Compound & Space group & Case & Method & Remark & Result & experimental value \\
\hline
Ti$_{3}$Fe$_{2}$Zn & P4/mmm, #123 & - & SevenNet-l3i5 (machine-learned potential) & - & bulk modulus 145 GPa & - \\
MoRu$_{2}$Ni & P$\bar{6}$m2, #187 & at a pressure of 3 GPa & WC & - & density of states within about 0.2 eV of the Fermi level 1.309 states/eV per atom; mean Fermi velocity 3.107 10⁵ m/s & - \\
YCuSn & P4/nmm, #129 & - & HSE06 & - & density of states within about 0.2 eV of the Fermi level 0.215 states/eV per atom; shear modulus (Hill average) 42.63 GPa; Young's modulus (Hill average) 108.2 GPa; elastic constant C11 139.1 GPa; elastic constant C12 37.80 GPa; elastic constant C13 54.04 GPa & - \\
trigonal BaSi$_{2}$ & P$\bar{3}$m1, #164 & - & SOGGA & - & volume 24.0 Å³ per atom & volume = 25.20 Å³/atom (diffraction) \\
Lu2PdAg & P4/mmm & +0.5% uniaxial strain along [110] & r2SCAN & - & theoretical band gap 0.00 eV & - \\
MnRhPtSn & F$\bar{4}$3m, #216 & - & PBEsol+DMFT & - & largest lasting moment of a d shell in the paramagnet 3.921 μB; largest instantaneous moment of a d shell 4.016 μB & - \\
MgCdZnTe$_{3}$ & Cm, #8 & - & PBEsol & - & bulk modulus 42 GPa & - \\
CsKBr2 & Fm-3m & - & WC+SOC & doubtful & hole mass (harmonic mean over directions) 1.116 m_e & - \\
V$_{4}$Mo$_{3}$W & Fmmm, #69 & - & r2SCAN+rVV10 & - & volume 14.3 Å³ per atom & - \\
Zr6GaSb & Pm-3 & - & LAK & - & volume 22.5 Å³ per atom & - \\
Ag4In & C2/m & - & PBEsol & - & density of states within about 0.2 eV of the Fermi level 0.281 states/eV per atom; shear modulus (Hill average) 25.17 GPa; Young's modulus (Hill average) 70.06 GPa; Drude plasma energy (mean over directions) 8.249 eV; resistivity times mean free path, ρλ (mean over directions) 9.497 10⁻¹⁶ Ω m²; Poisson's ratio (Hill average) 0.392 & - \\
RbSnAs & P3m1, #156 & - & r2SCAN & - & volume 33.9 Å³ per atom & - \\
Ga$_{3}$Al$_{5}$Sb$_{8}$ & R3m, #160 & - & r2SCAN & - & volume 29.2 Å³ per atom & - \\
B3 BeTe & - & -1.5% uniaxial deformation along [110] & HSE06 & - & theoretical smallest direct gap 4.296 eV; energy relative to the unstrained cell 1.863 meV/atom; uniaxial stress, positive in tension -1.733 GPa & unstrained BeTe (F-43m): smallest direct gap = 4.1 eV (298 K) \\
SiGe$_{4}$C & P3m1, #156 & +1.5% uniaxial deformation along [1$\bar{1}$00] & LDA & without LO-TO splitting & top optical phonon 652 cm⁻¹ & - \\
Cd5ZnSSe5 & R3 & +1% biaxial strain in the (0001) plane & PBEsol & - & lowest optical phonon at the zone centre (negative if imaginary) 36.73 cm⁻¹ & - \\